First-principles data

* TaFe2AlC2 (P63/mmc), double counting: fixed, bands: r2scan, kelvin: 600: r²SCAN+DMFT at 600 K with a fixed double counting, paramagnetic paramagnetic DMFT band gap 0.0 eV, DMFT quasiparticle mass enhancement m*/m$_{b}$ 1.25, Sommerfeld parameter γ per f.u. in dynamical mean-field theory (DMFT) 9.3 mJ/(mol K²), largest long-lived local moment along one axis in paramagnetic DMFT 0.17 Bohr magnetons, largest equal-time local moment along one axis in DMFT 1.67 Bohr magnetons
* intermetallic Ru$_{3}$Ir (#194): r²SCAN theoretical density 15.02 g/cm³, E$_{coh}$ per atom 6.49 eV per atom, Fermi-level density of states 0.888 per eV per atom
* scandium cobalt tin germanide (Sc$_{3}$Co$_{3}$Sn$_{2}$Ge) (#189): r²SCAN theoretical density 6.56 g/cm³, E$_{coh}$ per atom 4.53 eV per atom, Fermi-level density of states 0.265 per eV per atom
* YSc2O4 (Pm): r²SCAN formation enthalpy -3.62 eV per atom
* NbRhGe (Pnma): r²SCAN atomic volume 15.4 Å^3/atom
* VSe2 (Pa-3): r²SCAN+D4 formation enthalpy -0.83 eV per atom
* ordered Cd$_{2}$PI$_{0.5}$Br$_{0.5}$ (#121): r²SCAN+rVV10 modulus of elasticity in shear 13 GPa, Young modulus 34 GPa
* scandium niobium oxide (ScNbO$_{4}$) (#18): r²SCAN calculated band gap E$_{g}$ 3.03 eV; vs measured: ScNbO4 (monoclinic wolframite-type, P2/c): band gap = 4.8 eV (powder, UV-vis diffuse reflectance)
* copper iron oxide (CuFe$_{3}$O$_{6}$) (#206): r²SCAN+U, by a search for non-collinear orders net magnetisation with non-collinear spins allowed 0.00 μB per formula unit
* intermetallic ScTa$_{3}$ (#129): a learned potential, harmonic, on a structure that the potential relaxed and DFT didn't wavenumber of the lowest-lying q = 0 optical phonon computed with an ML potential (negative for an unstable mode) 5 cm^-1, highest Γ-point phonon frequency without LO-TO splitting (machine-learning potential) 218 cm^-1, lowest phonon frequency at cell-doubling wavevectors from a machine-learning potential (negative if imaginary) -39 cm^-1, imaginary soft-mode frequency from an ML potential (most negative value, 0 if none) -39 cm^-1, highest phonon frequency from a machine-learned interatomic potential 224 cm^-1
* intermetallic Ni$_{2}$WAl (#2): r²SCAN atomic volume 12.6 Å^3/atom
* FeTiAsSe$_{2}$ (#11): r²SCAN+rVV10 highest magnetic moment on any atom 2.71 Bohr magnetons, magnetic polarization J 0.00 T, magnitude of the spin polarisation of the Fermi-level density of states 0.00 %, energy by which FM order is favored over the best competing order -166 meV per magnetic atom